Simulation summary

optB88-vdW predicts that Cs2CuCl4 [Pnma] has an isotropic shear modulus of 5.35 GPa, an isotropic Young's modulus of 14.5 GPa, an isotropic Poisson's ratio of 0.352, an elastic constant C11 of 29.0 GPa, an elastic constant C12 of 7.4 GPa and an elastic constant C13 of 13.0 GPa.
r2SCAN meta-GGA gives wolframite-type MgWO4 [P2/c] an isotropic shear modulus of 67.1 GPa, an isotropic Young's modulus of 175 GPa, an isotropic Poisson's ratio of 0.305, an elastic constant C11 of 232 GPa, an elastic constant C12 of 102 GPa and an elastic constant C13 of 103 GPa.
AM05 predicts that alpha-Mg<sub>3</sub>Bi<sub>2</sub> [P-3m1] has an isotropic shear modulus of 16.3 GPa, an isotropic Young's modulus of 42.8 GPa, an isotropic Poisson's ratio of 0.317, an elastic constant C11 of 63.1 GPa, an elastic constant C12 of 34.1 GPa and an elastic constant C13 of 22.3 GPa. In experiments on it, the shear modulus is 13.4 GPa (resonant ultrasound spectroscopy) and the Young's modulus is 36 GPa (by resonant ultrasound spectroscopy).
vdW-DF3-opt2 gives ZnO an isotropic shear modulus of 40.8 GPa, an isotropic Young's modulus of 111 GPa, an isotropic Poisson's ratio of 0.366, an elastic constant C11 of 196 GPa, an elastic constant C12 of 117 GPa and an elastic constant C13 of 101 GPa. Experimentally, it has a shear modulus of 46.3 GPa (zincite, 298 K, isotropic average, constant electric field), a Young's modulus of 129 GPa (approximate, value used for microwire), a Poisson's ratio of 0.358 (single crystal), a C11 of 209.7 GPa (single crystal, 300 K), a C12 of 121.1 GPa (single crystal, 300 K) and a C13 of 101.3 GPa (hexagonal, single crystal, 293 K, ultrasonic).
rVV10 gives BiCuOSe [P4/nmm] an isotropic shear modulus of 26.9 GPa, an isotropic Young's modulus of 72.0 GPa, an isotropic Poisson's ratio of 0.339, an elastic constant C11 of 133 GPa, an elastic constant C12 of 57.0 GPa and an elastic constant C13 of 54.3 GPa. In experiments on it, the Young's modulus is 76.5 GPa (tetragonal, ZrSiCuAs type) and the Poisson's ratio is 0.25 (298 K).
DFT (PBEsol) predicts that EuO [Fm-3m] has an isotropic shear modulus of 71.2 GPa, an isotropic Young's modulus of 176 GPa, an isotropic Poisson's ratio of 0.238, an elastic constant C11 of 239 GPa, an elastic constant C12 of 49.0 GPa and an elastic constant C13 of 49.0 GPa. Measurements on EuO (Fm-3m) find a C11 of 192 GPa (single crystal, 78 K, ultrasonic velocities) and a C12 of 42 GPa (ultrasonic velocity).
HSEsol predicts that PdCrO<sub>2</sub> [R-3m] has an isotropic shear modulus of 82.4 GPa, an isotropic Young's modulus of 218 GPa, an isotropic Poisson's ratio of 0.326, an elastic constant C11 of 284 GPa, an elastic constant C12 of 112 GPa and an elastic constant C13 of 152 GPa.
DFT (PBE) predicts that α-Sn [Fd-3m] has an isotropic shear modulus of 20.6 GPa, an isotropic Young's modulus of 51.9 GPa, an isotropic Poisson's ratio of 0.258, an elastic constant C11 of 55.2 GPa, an elastic constant C12 of 26.1 GPa and an elastic constant C13 of 26.1 GPa. In the lab, it shows a C11 of 69 GPa (inelastic neutron scattering) and a C12 of 29.3 GPa (gray tin, 300 K). In the lab, Sn (I41/amd) shows a Young's modulus of 55 GPa (298 K). In the lab, Sn (tetragonal, I41/amd) shows a Poisson's ratio of 0.33 (298 K). In the lab, Sn (β, I41/amd) shows a shear modulus of 18.4 GPa (293 K).
RPBE gives cubic BaTiO<sub>3</sub> [Pm-3m] an isotropic shear modulus of 98.6 GPa, an isotropic Young's modulus of 242 GPa, an isotropic Poisson's ratio of 0.229, an elastic constant C11 of 255 GPa, an elastic constant C12 of 95.8 GPa and an elastic constant C13 of 95.8 GPa. In the lab, BaTiO3 (Pm-3m) shows a Young's modulus of 120 GPa (cubic, ceramic, above Tc), a C11 of 214 GPa (cubic) and a C12 of 140 GPa (cubic). In the lab, BaTiO3 (P4mm) shows a Poisson's ratio of 0.3 (ceramic, approximate value). In the lab, BaTiO3 (tetragonal, P4mm) shows a shear modulus of 67 GPa (polycrystal, 293 K).
PBE0 gives perovskite EuMnO<sub>3</sub> an isotropic shear modulus of 77.3 GPa, an isotropic Young's modulus of 199 GPa, an isotropic Poisson's ratio of 0.287, an elastic constant C11 of 185 GPa, an elastic constant C12 of 134 GPa and an elastic constant C13 of 91.2 GPa.
DFT (PBE) predicts that MgCr2O4 [Cmcm] has an isotropic shear modulus of 92.6 GPa, an isotropic Young's modulus of 238 GPa, an isotropic Poisson's ratio of 0.283, an elastic constant C11 of 333 GPa, an elastic constant C12 of 107 GPa and an elastic constant C13 of 69.2 GPa.
LAK gives Nb<sub>2</sub>CAs MAX phase an isotropic shear modulus of 125 GPa, an isotropic Young's modulus of 312 GPa, an isotropic Poisson's ratio of 0.243, an elastic constant C11 of 332 GPa, an elastic constant C12 of 107 GPa and an elastic constant C13 of 149 GPa.
BLYP predicts that NaCl-type BaS has an isotropic shear modulus of 23.3 GPa, an isotropic Young's modulus of 58.1 GPa, an isotropic Poisson's ratio of 0.244, an elastic constant C11 of 78.7 GPa, an elastic constant C12 of 17.4 GPa and an elastic constant C13 of 17.4 GPa.
B3LYP gives TiN an isotropic shear modulus of 193 GPa, an isotropic Young's modulus of 475 GPa, an isotropic Poisson's ratio of 0.228, an elastic constant C11 of 577 GPa, an elastic constant C12 of 149 GPa and an elastic constant C13 of 149 GPa. Experimentally, it has a shear modulus of 176.2 GPa, a Young's modulus of 340 GPa, a Poisson's ratio of 0.19 (cubic), a C11 of 625 GPa (cubic) and a C12 of 165 GPa (cubic).
revTPSS gives Pb3Bi2S6 [Cmcm] an isotropic shear modulus of 21.2 GPa, an isotropic Young's modulus of 55.9 GPa, an isotropic Poisson's ratio of 0.320, an elastic constant C11 of 90.6 GPa, an elastic constant C12 of 40.1 GPa and an elastic constant C13 of 31.5 GPa.
revPBE+D3 predicts that CoP [Pnma] has an isotropic shear modulus of 129 GPa, an isotropic Young's modulus of 326 GPa, an isotropic Poisson's ratio of 0.261, an elastic constant C11 of 409 GPa, an elastic constant C12 of 163 GPa and an elastic constant C13 of 131 GPa.
HSEsol predicts that BaV<sub>2</sub>O<sub>6</sub>·H<sub>2</sub>O [P2<sub>1</sub>2<sub>1</sub>2<sub>1</sub>] has an isotropic shear modulus of 18.4 GPa, an isotropic Young's modulus of 46.9 GPa, an isotropic Poisson's ratio of 0.277, an elastic constant C11 of 65.6 GPa, an elastic constant C12 of 29.6 GPa and an elastic constant C13 of 24.2 GPa.
r²SCAN+rVV10 predicts that half-Heusler LaPdBi has an isotropic shear modulus of 36.3 GPa, an isotropic Young's modulus of 94.7 GPa, an isotropic Poisson's ratio of 0.303, an elastic constant C11 of 142 GPa, an elastic constant C12 of 49.1 GPa and an elastic constant C13 of 49.1 GPa. Measurements on it find a Young's modulus of 83 GPa (half-Heusler, polycrystal, spark plasma sintered, PEM).
OFR2 gives TiFe [Pm-3m] an isotropic shear modulus of 114 GPa, an isotropic Young's modulus of 289 GPa, an isotropic Poisson's ratio of 0.271, an elastic constant C11 of 426 GPa, an elastic constant C12 of 104 GPa and an elastic constant C13 of 104 GPa. In the lab, TiFe (Pm-3m) shows a C11 of 310 GPa (B2 (CsCl type), ultrasonic resonance and velocity) and a C12 of 86 GPa (B2 (CsCl type), ultrasonic resonance and velocity).
optB88-vdW gives Zr<sub>2</sub>SnC MAX phase [P6<sub>3</sub>/mmc] an isotropic shear modulus of 81.3 GPa, an isotropic Young's modulus of 202 GPa, an isotropic Poisson's ratio of 0.244, an elastic constant C11 of 228 GPa, an elastic constant C12 of 69.7 GPa and an elastic constant C13 of 88.5 GPa. Experiment gives it a Young's modulus of 178 GPa (211 MAX phase).
AM05 gives perovskite KCoF<sub>3</sub> an isotropic shear modulus of 33.5 GPa, an isotropic Young's modulus of 87.8 GPa, an isotropic Poisson's ratio of 0.312, an elastic constant C11 of 131 GPa, an elastic constant C12 of 51.3 GPa and an elastic constant C13 of 51.3 GPa. In the lab, it shows a shear modulus of 36.92 GPa (cubic perovskite, 298 K, Hill average of measured single-crystal elastic constants, ultrasonic pulse) and a Poisson's ratio of 0.294 (cubic perovskite, 298 K, Hill average of measured single-crystal elastic constants, ultrasonic pulse).
r²SCAN+U predicts that BaFeSi4O10 [P4/ncc] has an isotropic shear modulus of 28.6 GPa, an isotropic Young's modulus of 77.4 GPa, an isotropic Poisson's ratio of 0.355, an elastic constant C11 of 166 GPa, an elastic constant C12 of 97.4 GPa and an elastic constant C13 of 59.5 GPa.
PBE0 gives A-type La<sub>2</sub>O<sub>3</sub> an isotropic shear modulus of 42.2 GPa, an isotropic Young's modulus of 114 GPa, an isotropic Poisson's ratio of 0.346, an elastic constant C11 of 216 GPa, an elastic constant C12 of 127 GPa and an elastic constant C13 of 84.0 GPa.
r²SCANh predicts that PbAlO(BO3) [Pnma] has an isotropic shear modulus of 55.5 GPa, an isotropic Young's modulus of 138 GPa, an isotropic Poisson's ratio of 0.244, an elastic constant C11 of 91.3 GPa, an elastic constant C12 of 39.3 GPa and an elastic constant C13 of 85.6 GPa.
BLYP predicts that rock-salt BaO has an isotropic shear modulus of 34.2 GPa, an isotropic Young's modulus of 87.2 GPa, an isotropic Poisson's ratio of 0.274, an elastic constant C11 of 104 GPa, an elastic constant C12 of 44.2 GPa and an elastic constant C13 of 44.2 GPa. When it is measured, the shear modulus is 35.55 GPa (rock salt, single crystal, 298 K, Hill average from single-crystal constants, ultrasonic pulse), the Poisson's ratio is 0.287 (rock salt, 296 K, adiabatic, Hill average of single-crystal constants, ultrasonic pulse), the C11 is 125.7 GPa (single crystal, 293 K, ultrasonic) and the C12 is 50 GPa (experimental value quoted from Madelung's handbook).
PBE+D3 predicts that LiLuF<sub>4</sub> [I4<sub>1</sub>/a] has an isotropic shear modulus of 34.5 GPa, an isotropic Young's modulus of 91.3 GPa, an isotropic Poisson's ratio of 0.324, an elastic constant C11 of 131 GPa, an elastic constant C12 of 55.1 GPa and an elastic constant C13 of 62.4 GPa.
r²SCAN+D3 predicts that LaB<sub>6</sub> [Pm-3m] has an isotropic shear modulus of 144 GPa, an isotropic Young's modulus of 342 GPa, an isotropic Poisson's ratio of 0.190, an elastic constant C11 of 503 GPa, an elastic constant C12 of 24.3 GPa and an elastic constant C13 of 24.3 GPa. As measured, it has a Young's modulus of 400 GPa, a Poisson's ratio of 0.2, a C11 of 474 GPa (single crystal, 200 K, ultrasonic) and a C12 of 18.2 GPa (single crystal, 300 K, sound velocity).
AM05 predicts that galenobismutite (PbBi<sub>2</sub>S<sub>4</sub>) (remark: it relaxed far from the starting structure) has an isotropic shear modulus of 18.0 GPa, an isotropic Young's modulus of 45.2 GPa, an isotropic Poisson's ratio of 0.258, an elastic constant C11 of 39.5 GPa, an elastic constant C12 of 16.8 GPa and an elastic constant C13 of 3.8 GPa.
rVV10 predicts that cubic Laves phase GdAl<sub>2</sub> has an isotropic shear modulus of 62.4 GPa, an isotropic Young's modulus of 148 GPa, an isotropic Poisson's ratio of 0.185, an elastic constant C11 of 167 GPa, an elastic constant C12 of 33.9 GPa and an elastic constant C13 of 33.9 GPa. As measured, it has a C11 of 169.3 GPa (4 K, measured elastic constants) and a C12 of 34.92 GPa (4 K, measured elastic constants).
revPBE gives MAX-phase Ti<sub>2</sub>GaN an isotropic shear modulus of 106 GPa, an isotropic Young's modulus of 258 GPa, an isotropic Poisson's ratio of 0.215, an elastic constant C11 of 288 GPa, an elastic constant C12 of 72.4 GPa and an elastic constant C13 of 91.9 GPa.
r2SCAN meta-GGA gives monoclinic Cu<sub>2</sub>GeS<sub>3</sub> [Cc] an isotropic shear modulus of 37.0 GPa, an isotropic Young's modulus of 96.5 GPa, an isotropic Poisson's ratio of 0.304, an elastic constant C11 of 145 GPa, an elastic constant C12 of 56.4 GPa and an elastic constant C13 of 47.6 GPa.
r²SCAN+D4 gives antifluorite Na<sub>2</sub>S [Fm-3m] an isotropic shear modulus of 20.0 GPa, an isotropic Young's modulus of 49.5 GPa, an isotropic Poisson's ratio of 0.237, an elastic constant C11 of 58.6 GPa, an elastic constant C12 of 17.8 GPa and an elastic constant C13 of 17.8 GPa. Experimentally, it has a C11 of 81.4 GPa (antifluorite) and a C12 of 33.4 GPa (antifluorite).